DFT results

tetragonal ordered CdTe<sub>0.5</sub>S<sub>0.5</sub> (No. 123) was studied in PBE, where its average volume per atom equals 25.0 Å3/atom. Within optB86b-vdW, MgSO (R3m) is found to have an average volume per atom of 14.5 Å3/atom. Ag2CuSn (Pmm2) was studied in SevenNet-l3i5 (machine-learned potential), where its average volume per atom equals 17.9 Å3/atom. Within rev-vdW-DF2, trigonal Hg<sub>3</sub>In<sub>2</sub>S<sub>6</sub> (No. 156) is found to have an average volume per atom of 25.4 Å3/atom. LiVF3 (P63/mmc) was studied in PET-OMat-S (machine-learned potential) (remark: not the ground state), where its average volume per atom equals 17.2 Å3/atom. TaWS3Se (P3m1) was studied in PBE+D3(BJ), where its average volume per atom equals 18.7 Å3/atom. Within PBEsol, tetragonal ordered Mg<sub>0.5</sub>Zn<sub>0.5</sub>Te (No. 115) is found to have an average volume per atom of 30.6 Å3/atom. monoclinic ordered CGe<sub>0.5</sub>Si<sub>0.5</sub> (No. 12) (at p = 6 GPa) was studied in PBEsol, where its average volume per atom equals 10.7 Å3/atom. Experimentally, CrO2 (P42/mnm) has a volume of 9.50 Å³/atom (diffraction). Within MACE-MPA-0 (machine-learned potential), rutile CrO2 (P42/mnm) (started as Pnnm) is found to have an average volume per atom of 10.1 Å3/atom. monoclinic Li<sub>4</sub>Cr<sub>3</sub>FeO<sub>8</sub> (No. 5) was studied in PBE+U, where its average volume per atom equals 9.2 Å3/atom. In experiments on ZrC (Fm-3m), the volume is 12.98 Å³/atom (298 K, diffraction). zinc-blende ZrC (F-43m) was studied in r2SCAN+rVV10, where its average volume per atom equals 16.4 Å3/atom. Within PBE+D3(BJ), hexagonal ordered Hg<sub>0.5</sub>Zn<sub>0.5</sub>S (No. 186) is found to have an average volume per atom of 22.3 Å3/atom. In the lab, unstrained HfRu (Pm-3m) shows a volume of 16.90 Å³/atom (diffraction). Within MACE-MPA-0 (machine-learned potential), CsCl-type HfRu ((110)-plane biaxial strain: -2%) is found to have an average volume per atom of 16.7 Å3/atom. In experiments on unstrained BN (F-43m), the volume is 5.91 Å³/atom (diffraction). Within PBE, w-BN (P63mc) (+3% biaxial strain in the (0001) plane) is found to have an average volume per atom of 6.3 Å3/atom. Within LDA, YScAl2N4 (Pmm2) (-4.5% uniaxial strain along [100]) is found to have an average volume per atom of 10.1 Å3/atom. Within LDA, L12 LaTl3 (Pm-3m) is found to have an average volume per atom of 27.0 Å3/atom. Experiment gives Co (P63/mmc) a volume of 11.07 Å³/atom (diffraction). Within LDA, hcp Co (P63/mmc) is found to have an average volume per atom of 10.1 Å3/atom. tetragonal Sn<sub>2</sub>InTaO<sub>6</sub> (No. 123) was studied in SevenNet-l3i5 (machine-learned potential), where its average volume per atom equals 14.1 Å3/atom. trigonal Lu<sub>2</sub>InGaO<sub>6</sub> (No. 164) was studied in PBEsol, where its average volume per atom equals 13.4 Å3/atom. When unstrained CuRh2O4 (I41/amd) is measured, the volume is 10.76 Å³/atom (295 K, diffraction). cubic CuRh<sub>2</sub>O<sub>4</sub> (No. 227) (+1.5% uniaxial strain parallel to [110]) was studied in PBEsol, where its average volume per atom equals 10.9 Å3/atom. Measurements on ZnF2 (P42/mnm) find a volume of 11.55 Å³/atom (diffraction). rutile ZnF<sub>2</sub> was studied in PBEsol, where its average volume per atom equals 11.6 Å3/atom. trigonal HfWN<sub>2</sub> (No. 156) was studied in PBEsol, where its average volume per atom equals 12.9 Å3/atom. Within LDA, cubic Ba<sub>2</sub>ZrSnO<sub>6</sub> (No. 225) (at p = 6 GPa) is found to have an average volume per atom of 13.6 Å3/atom. Within MACE-MPA-0 (machine-learned potential), orthorhombic Mn<sub>2</sub>Fe<sub>3</sub>Pt<sub>4</sub>Ni<sub>3</sub> (No. 38) (+1.5% uniaxial strain parallel to [001]) is found to have an average volume per atom of 13.4 Å3/atom.